Computed values

hexagonal WSTe in P63mc, 2D form, layer count 2 / PET-OMat-S+D3(BJ) (machine-learned potential) / cleaving energy 0.65 J/m^2
orthorhombic PtNb2Zr in Ama2 / r²SCAN-L / N(E) within ~0.4 eV of E_F 0.817 states/eV per atom
zinc-blende mercury telluride, Hg-site Co (Co_Hg), substitution level 1/16 / PBEsol / substitution energy E_sub 1.06 eV
In6Al2P5As3 in P1, neutral In vacancy (site 2 of 6), 32-atom cell, from the pure elements / r²SCAN+D4 (remark: doubtful: it includes the strain energy of another functional's geometry) / ΔE_f 4.41 eV
YMnCo4 in F-43m, Cd substituting for Mn, 1 in 4 / rev-vdW-DF2 (remark: doubtful: it includes the strain energy of another functional's geometry) / substitution energy E_sub -0.25 eV
tetragonal NiAg2Ba2O2Se2 in I4/mmm, Se-site As (As_Se), substitution level 1/8 / HISS / highest spin magnetic moment among all atomic sites 1.746 μB
orthorhombic Sn3PtNb12 in Pmmm, neutral Sn vacancy (V_Sn) (site 1 of 2), simulation box of 32 atoms / HSE06 / N(E) within ~0.4 eV of E_F 0.844 states/eV per atom
post-perovskite magnesium metagermanate, Ge-site Cu (Cu_Ge), substitution level 1/6 / DD-RSH-CAM (remark: doubtful) / calculated widest DOS gap near the Fermi level E_F 2.740 eV / calculated occupied-unoccupied gap 0.000 eV; vs lab value: undoped MgGeO3 (Pbca): optical gap = 5.68 eV (polycrystal, 295 K, diffuse reflectance)